Computed values

Crystal, Space group, Theory, Calculated band gap [eV], lab value
YCrB4, Cmmm, r²SCAN, 0.00, YCrB4 (Pbam): band gap 0.17 eV
tungsten dioxydibromide, Fmm2, HSE, 2.08, -